Crystal, Theory, Shear modulus of a randomly oriented polycrystal [GPa], Isotropic Young's modulus [GPa], Isotropic Poisson ratio ν, Single-crystal elastic constant C11 [GPa], Single-crystal elastic constant C12 [GPa], Single-crystal elastic constant C13 [GPa], experimental value
CsCl-type TiFe, r2SCAN meta-GGA, 117, 295, 0.262, 426, 97.3, 97.3, "C11 310 GPa (B2 (CsCl type), ultrasonic resonance and velocity), C12 86 GPa (B2 (CsCl type), ultrasonic resonance and velocity)"